Calculated properties

r²SCAN predicts that tetragonal intermetallic Y4NiAg3 (P4/mmm) has a zz component of the Ni electric-field-gradient tensor in its principal axis system of 0.47 ×10²¹ V/m², a Ni quadrupolar asymmetry parameter η_Q of 0.00, a modulus of the nickel nuclear quadrupole coupling e²Qq/h of 1.86 MHz and a maximum nickel nuclear quadrupole resonance (NQR) frequency of 0.930 MHz.

r²SCAN gives trigonal BaSrAl2Ge2 (barium strontium aluminum germanide) (P-3m1) a zz component of the Ba electric-field-gradient tensor in its principal axis system of -1.18 ×10²¹ V/m², a Ba quadrupolar asymmetry parameter η_Q of 0.00, a modulus of the barium nuclear quadrupole coupling e²Qq/h of 6.75 MHz, a maximum barium nuclear quadrupole resonance (NQR) frequency of 3.37 MHz, a zz component of the Sr electric-field-gradient tensor in its principal axis system of 0.66 ×10²¹ V/m² and a Sr quadrupolar asymmetry parameter η_Q of 0.00.

r²SCAN+rVV10 gives rhombohedral Y2MgSe (yttrium magnesium selenide) (R-3m) a zz component of the Y electric-field-gradient tensor in its principal axis system of 3.02 ×10²¹ V/m², an Y quadrupolar asymmetry parameter η_Q of 0.00, a zz component of the Mg electric-field-gradient tensor in its principal axis system of -1.85 ×10²¹ V/m², a Mg quadrupolar asymmetry parameter η_Q of 0.00, a modulus of the magnesium nuclear quadrupole coupling e²Qq/h of 8.88 MHz and a maximum magnesium nuclear quadrupole resonance (NQR) frequency of 2.67 MHz.

r²SCAN predicts that orthorhombic intermetallic Ag2Au4Al (Cmmm) has a zz component of the Ag electric-field-gradient tensor in its principal axis system of 1.53 ×10²¹ V/m², an Ag quadrupolar asymmetry parameter η_Q of 0.74, a zz component of the Al electric-field-gradient tensor in its principal axis system of -0.50 ×10²¹ V/m², an Al quadrupolar asymmetry parameter η_Q of 0.25, a modulus of the aluminum nuclear quadrupole coupling e²Qq/h of 1.77 MHz and a maximum aluminum nuclear quadrupole resonance (NQR) frequency of 0.524 MHz.

When V2O5 (Pmmn) is measured, the field gradient asymmetry is 0.04 (for V, by nuclear magnetic resonance, on a single crystal) and the quadrupole coupling is 0.805 MHz (for V, for ⁵¹V, by nuclear magnetic resonance, on a single crystal). r²SCAN+rVV10 predicts that shcherbinaite (V2O5) has a zz component of the V electric-field-gradient tensor in its principal axis system of 0.94 ×10²¹ V/m², a V quadrupolar asymmetry parameter η_Q of 0.10, a modulus of the vanadium nuclear quadrupole coupling e²Qq/h of 1.19 MHz and a maximum vanadium nuclear quadrupole resonance (NQR) frequency of 0.254 MHz.

r²SCAN gives NdCo9Si4 (I4/mcm) a zz component of the Si electric-field-gradient tensor in its principal axis system of -1.91 ×10²¹ V/m² and a Si quadrupolar asymmetry parameter η_Q of 0.53.

r²SCAN gives rhombohedral intermetallic Sr12RhAu6 (R-3) a zz component of the Rh electric-field-gradient tensor in its principal axis system of -2.44 ×10²¹ V/m² and a Rh quadrupolar asymmetry parameter η_Q of 0.00.

r²SCAN+rVV10 gives monoclinic Ta2MoTe6 (tantalum molybdenum telluride) (C2/m) a zz component of the Ta electric-field-gradient tensor in its principal axis system of -16.9 ×10²¹ V/m², a Ta quadrupolar asymmetry parameter η_Q of 0.47, a modulus of the tantalum nuclear quadrupole coupling e²Qq/h of 1292 MHz, a maximum tantalum nuclear quadrupole resonance (NQR) frequency of 271 MHz, a zz component of the Mo electric-field-gradient tensor in its principal axis system of -9.93 ×10²¹ V/m² and a Mo quadrupolar asymmetry parameter η_Q of 0.52.

r²SCAN+U gives trigonal MnPtTiO6 (manganese platinum titanium oxide) (P-31c) a zz component of the Mn electric-field-gradient tensor in its principal axis system of -0.37 ×10²¹ V/m², a Mn quadrupolar asymmetry parameter η_Q of 0.00, a modulus of the manganese nuclear quadrupole coupling e²Qq/h of 2.92 MHz, a maximum manganese nuclear quadrupole resonance (NQR) frequency of 0.877 MHz, a zz component of the Ti electric-field-gradient tensor in its principal axis system of -1.05 ×10²¹ V/m² and a Ti quadrupolar asymmetry parameter η_Q of 0.00.

r²SCAN predicts that orthorhombic intermetallic CaLa5In6 (Cmmm) has a zz component of the Ca electric-field-gradient tensor in its principal axis system of -0.26 ×10²¹ V/m², a Ca quadrupolar asymmetry parameter η_Q of 0.12, a modulus of the calcium nuclear quadrupole coupling e²Qq/h of 0.255 MHz and a maximum calcium nuclear quadrupole resonance (NQR) frequency of 0.055 MHz.

r²SCAN predicts that orthorhombic intermetallic YMg5Pt (Cmcm) has a zz component of the Y electric-field-gradient tensor in its principal axis system of 8.33 ×10²¹ V/m² and an Y quadrupolar asymmetry parameter η_Q of 0.58.

r²SCAN gives tetragonal intermetallic TaV5Pt2 (P-4m2) a zz component of the Ta electric-field-gradient tensor in its principal axis system of 17.7 ×10²¹ V/m², a Ta quadrupolar asymmetry parameter η_Q of 0.01, a modulus of the tantalum nuclear quadrupole coupling e²Qq/h of 1357 MHz and a maximum tantalum nuclear quadrupole resonance (NQR) frequency of 291 MHz.

r²SCAN+rVV10 gives monoclinic Rb2Sc2PaSe6 (rubidium scandium protactinium selenide) (C2/m) a zz component of the Rb electric-field-gradient tensor in its principal axis system of -5.44 ×10²¹ V/m², a Rb quadrupolar asymmetry parameter η_Q of 0.06, a modulus of the rubidium nuclear quadrupole coupling e²Qq/h of 17.5 MHz, a maximum rubidium nuclear quadrupole resonance (NQR) frequency of 8.78 MHz, a zz component of the Sc electric-field-gradient tensor in its principal axis system of 0.176 ×10²¹ V/m² and a Sc quadrupolar asymmetry parameter η_Q of 0.43.

r²SCAN+rVV10 predicts that cubic K2Pb2S3 (potassium lead sulfide) (I2_13) has a zz component of the K electric-field-gradient tensor in its principal axis system of 0.22 ×10²¹ V/m², a K quadrupolar asymmetry parameter η_Q of 0.00, a modulus of the potassium nuclear quadrupole coupling e²Qq/h of 0.319 MHz, a maximum potassium nuclear quadrupole resonance (NQR) frequency of 0.160 MHz, a zz component of the Pb electric-field-gradient tensor in its principal axis system of -11.0 ×10²¹ V/m² and a Pb quadrupolar asymmetry parameter η_Q of 0.00.

r²SCAN+rVV10 predicts that orthorhombic C10H18N4O3 (Cmcm) has a zz component of the N electric-field-gradient tensor in its principal axis system of -9.86 ×10²¹ V/m², a N quadrupolar asymmetry parameter η_Q of 0.14, a modulus of the nitrogen nuclear quadrupole coupling e²Qq/h of 4.87 MHz and a maximum nitrogen nuclear quadrupole resonance (NQR) frequency of 3.83 MHz.

r²SCAN predicts that orthorhombic intermetallic La3Pd2Cu9 (Immm) has a zz component of the Pd electric-field-gradient tensor in its principal axis system of -4.07 ×10²¹ V/m², a Pd quadrupolar asymmetry parameter η_Q of 0.53, a modulus of the palladium nuclear quadrupole coupling e²Qq/h of 64.9 MHz and a maximum palladium nuclear quadrupole resonance (NQR) frequency of 18.6 MHz.

r²SCAN+rVV10 gives orthorhombic RbCuZnSe2 (rubidium copper zinc selenide) (Cmme) a zz component of the Se electric-field-gradient tensor in its principal axis system of 5.82 ×10²¹ V/m² and a Se quadrupolar asymmetry parameter η_Q of 0.05.

r²SCAN+rVV10 gives triclinic C26H20N2O2S4 (P-1) a zz component of the O electric-field-gradient tensor in its principal axis system of -13.8 ×10²¹ V/m², an O quadrupolar asymmetry parameter η_Q of 0.14, a modulus of the oxygen nuclear quadrupole coupling e²Qq/h of 8.52 MHz, a maximum oxygen nuclear quadrupole resonance (NQR) frequency of 2.55 MHz, a zz component of the N electric-field-gradient tensor in its principal axis system of -6.28 ×10²¹ V/m² and a N quadrupolar asymmetry parameter η_Q of 0.05.

r²SCAN+U gives orthorhombic Mn2O3F (Amm2) a zz component of the F electric-field-gradient tensor in its principal axis system of -11.2 ×10²¹ V/m² and a F quadrupolar asymmetry parameter η_Q of 0.17.

r²SCAN predicts that hexagonal intermetallic Mg2PdSn (P6_3/mmc) has a zz component of the Mg electric-field-gradient tensor in its principal axis system of -0.46 ×10²¹ V/m², a Mg quadrupolar asymmetry parameter η_Q of 0.00, a modulus of the magnesium nuclear quadrupole coupling e²Qq/h of 2.20 MHz, a maximum magnesium nuclear quadrupole resonance (NQR) frequency of 0.659 MHz, a zz component of the Pd electric-field-gradient tensor in its principal axis system of 3.26 ×10²¹ V/m² and a Pd quadrupolar asymmetry parameter η_Q of 0.00.

r²SCAN gives hexagonal Sc3Ag3Ge2Si (P-62m) a zz component of the Ge electric-field-gradient tensor in its principal axis system of -6.09 ×10²¹ V/m², a Ge quadrupolar asymmetry parameter η_Q of 0.00, a modulus of the germanium nuclear quadrupole coupling e²Qq/h of 28.9 MHz, a maximum germanium nuclear quadrupole resonance (NQR) frequency of 4.81 MHz, a zz component of the Si electric-field-gradient tensor in its principal axis system of 1.27 ×10²¹ V/m² and a Si quadrupolar asymmetry parameter η_Q of 0.00.

r²SCAN gives hexagonal intermetallic Nb6CoGa2 (P-62m) a zz component of the Co electric-field-gradient tensor in its principal axis system of 5.16 ×10²¹ V/m², a Co quadrupolar asymmetry parameter η_Q of 0.00, a modulus of the cobalt nuclear quadrupole coupling e²Qq/h of 52.5 MHz, a maximum cobalt nuclear quadrupole resonance (NQR) frequency of 11.2 MHz, a zz component of the Ga electric-field-gradient tensor in its principal axis system of 5.46 ×10²¹ V/m² and a Ga quadrupolar asymmetry parameter η_Q of 0.00.

r²SCAN predicts that BaSeO3 (P21/c) has a zz component of the Ba electric-field-gradient tensor in its principal axis system of -8.29 ×10²¹ V/m², a Ba quadrupolar asymmetry parameter η_Q of 0.69, a modulus of the barium nuclear quadrupole coupling e²Qq/h of 47.3 MHz, a maximum barium nuclear quadrupole resonance (NQR) frequency of 25.5 MHz, a zz component of the Se electric-field-gradient tensor in its principal axis system of -34.4 ×10²¹ V/m² and a Se quadrupolar asymmetry parameter η_Q of 0.08.

r²SCAN predicts that tetragonal intermetallic YMo2Al4 (I4/mmm) has a zz component of the Y electric-field-gradient tensor in its principal axis system of 1.75 ×10²¹ V/m², an Y quadrupolar asymmetry parameter η_Q of 0.00, a zz component of the Mo electric-field-gradient tensor in its principal axis system of -11.1 ×10²¹ V/m², a Mo quadrupolar asymmetry parameter η_Q of 0.00, a modulus of the molybdenum nuclear quadrupole coupling e²Qq/h of 5.92 MHz and a maximum molybdenum nuclear quadrupole resonance (NQR) frequency of 1.77 MHz.